Computed values

crystal; space group; system; method; remark; result; lab value
Zn2Si2PAs3; C2; -; r²SCAN; -; static relative permittivity 12.2; -
ZrWIr6; P4/mmm; in the unit cell of TaWIr6; WC; -; density of electronic states g(E) within roughly 0.2 eV on either side of the Fermi level 0.382 states/eV per atom; -
Ti2Cd; I4/mmm; in the unit cell of Ti2Ir; HISS+SOC; -; calculated Eg 0.00 eV; -
KTaF6; Fm-3m; -; HSE; -; calculated Eg (direct) 8.693 eV; -
LaLuSbTe; R3m; -; MACE-MPA-0 (machine-learned potential); -; heat of formation -1.30 eV/atom; -
Ca3Pt2Au; P4/mmm; -; GGA-PBEsol; -; B0 70 GPa; -
Cs2ZnSn; Cmcm; -; HISS; -; me* 0.63 m0; -
Sn3Ge4C; P3m1; -; HISS; -; calculated Eg 0.00 eV; -
HfZr2Pt3In3; Amm2; -; HSE; -; calculated Eg 0.00 eV; -
AgLi2LaP2; P-3m1; in the unit cell of NaLi2LaP2; GW (G0W0@PBE); -; calculated Eg (direct) 0.705 eV; -
BiNbO4; I4_1/a; -; GGA-PBEsol; without LO-TO splitting; top zone-centre optical mode 769 cm^-1; BiNbO4 (Pnna): highest zone-centre phonon 894 cm⁻¹ (powder, Raman scattering at room temperature)
MgIrCuGa; F-43m; -; r²SCAN; -; lowest ω_opt(Γ) (< 0 if imaginary) 114.5 cm^-1; -
HfWS2Te2; P3m1; -; DFT-LDA; -; density of electronic states g(E) within roughly 0.2 eV on either side of the Fermi level 0.324 states/eV per atom; -
Sc3Al4Ge2; P-62m; in the unit cell of Y3Al4Ge2; HSE; -; density of electronic states g(E) within roughly 0.2 eV on either side of the Fermi level 0.489 states/eV per atom; -
Sc2AuAl; P4/mmm; -; vdW-DF2; -; heat of formation -0.63 eV/atom; -
SeOF2; P1; at p = 3 GPa; DFT-LDA; -; lowest ω_opt(Γ) (< 0 if imaginary) 168.9 cm^-1; -